PET-OMat-S+D3(BJ) (machine-learned potential) run on Cs3TlCl4 [I4/mmm] finished: average volume per atom = 40 Å^3/atom
HSE run on α-zinc pyrovanadate, -1.5% uniaxial strain along [001] finished: average volume per atom = 13 Å^3/atom; vs observed: unstrained Zn2V2O7 (C2/m): volume 12.71 Å³/atom (diffraction)
PET-OMAD-S (machine-learned potential) run on CsRb3K2As2 [P3m1], at 3 GPa finished: average volume per atom = 34 Å^3/atom
LDA run on arsenic(III) sulfide [C2/m] (remark: doubtful: it relaxed to a cell whose proportions differ from the given one's by over 8%) finished: average volume per atom = 20 Å^3/atom; vs observed: As2S3 (P21/c): volume 23.14 Å³/atom (diffraction)